Simulation summary

Sc9Al3SO2 (P-3m1) by r²SCAN → enthalpy of formation -1.36 eV per atom
wurtzite-stannite CZTS, at 4 GPa by PET-OMat-S+D3(BJ) (machine-learned potential) → volume 18.6 Å³/atom; vs observed: Cu2ZnSnS4 (I-4) at ambient pressure: volume = 20.02 Å³/atom (293 K, diffraction)
Nb6AgAu3 (Amm2) by PET-OMat-S (machine-learned potential) → lowest zone-center optical phonon frequency (negative if imaginary) 44.46 cm⁻¹
Y2Mn2Ga2B (C2/m), -1% equibiaxial strain in (100) by HISS (remark: doubtful: it relaxed to a cell whose proportions differ from the given one's by over 8%) → volume 16.6 Å³/atom
TiAg3 (I4/mmm) by r²SCAN → near-Fermi-level density of states (DOS, window half-width ≈ 0.2 eV) 0.583 states/eV per atom, average vF 3.527 10⁵ m/s, spin polarization P close to the Fermi level 28.37 %, arithmetic mean of the Voigt and Reuss shear moduli 41.51 GPa, E_Hill 111.0 GPa, elastic stiffness coefficient c11 150.0 GPa
K5H4F (R-3m) by vdW-DF → enthalpy of formation -0.94 eV per atom
cadmium diphosphide (Pna21), at 1 GPa by MACE-MPA-0 (machine-learned potential) → volume 23.3 Å³/atom; vs observed: CdP2 (Pna21) at ambient pressure: volume = 23.07 Å³/atom (diffraction)
LiSeAsS (Cm) by PBEsol → computed min. direct gap 0.498 eV
TiPtPb (F-43m) by PBEsol → arithmetic mean of the Voigt and Reuss shear moduli 46.39 GPa, E_Hill 125.0 GPa, elastic stiffness coefficient c11 189.2 GPa, elastic stiffness coefficient c12 110.2 GPa, elastic stiffness coefficient c44 51.65 GPa, ν (Hill average) 0.347
FeCo3Ni2 (Amm2) by r²SCAN → near-Fermi-level density of states (DOS, window half-width ≈ 0.2 eV) 0.797 states/eV per atom, spin polarization P close to the Fermi level -66.18 %, maximum site-projected spin moment 2.920 μ_B
PSO (I4/mmm) by r²SCAN → crystal density 3.235 g/cc, average distance from each atom to its closest neighbor 2.030 angstrom, unit-cell parameter a 3.465 angstrom, c 13.52 angstrom, average of the 4 shortest interatomic distances from the P site 2.038 angstrom
BaCuZnGe2 (I-4m2) by r2SCAN+SOC → volume 20.7 Å³/atom
AlB4Sb5 (Imm2) by MACE-MPA-0 (machine-learned potential) → lowest zone-center optical phonon frequency (negative if imaginary) 64.67 cm⁻¹
NaScAg2Cl6 (R3), at 6 GPa by evGW0@PBEsol → computed bandgap 5.86 eV
LiPt3 (Pm-3m) by PBEsol → bulk modulus B0 213 GPa
IrPt3 (Pm-3m) by r²SCAN (remark: doubtful) → near-Fermi-level density of states (DOS, window half-width ≈ 0.2 eV) 1.481 states/eV per atom, average vF 3.381 10⁵ m/s
Nb8Al (I4/mmm) by PET-OMAD-S (machine-learned potential) → arithmetic mean of the Voigt and Reuss shear moduli 21.93 GPa, E_Hill 62.66 GPa, elastic stiffness coefficient c11 164.6 GPa, elastic stiffness coefficient c12 149.4 GPa, elastic stiffness coefficient c13 122.3 GPa, elastic stiffness coefficient c33 198.9 GPa
NbS3-I (P-1), +1.6% biaxial strain in the (001) plane, other dimensions held by rev-vdW-DF2 → computed min. direct gap 0.514 eV; vs observed: unstrained NbS3 (type II, P21/m): band gap = 0.38 eV (Peierls (CDW) gap 2Δ, below the Peierls transition, resistivity)
hexagonal triuranium octaoxide by PBEsol (remark: doubtful) → computed bandgap 0.00 eV; vs observed: U3O8 (Amm2): band gap = 1.89 eV (film, UV-vis spectroscopy)
1T-TiTe2 (P-3m1), -0.5% uniaxial strain along [11-20] by r2SCAN+D3(BJ) → mean ε_trans 0.132 %
calcium orthovanadate (C2) by PET-OMAD-S (machine-learned potential) (remark: doubtful) → volume 12.8 Å³/atom
MgScPt2Ga2 (P-3m1) by HSE06 → near-Fermi-level density of states (DOS, window half-width ≈ 0.2 eV) 0.335 states/eV per atom
Zr2Cr2AlC3 (P63/mmc) by r²SCAN (remark: doubtful: it includes the strain energy of another functional's geometry) → enthalpy of formation -0.50 eV per atom
ordered ZrW0.5Mo0.5S4 (Pmm2) by r2SCAN+D3(BJ) → enthalpy of formation -1.21 eV per atom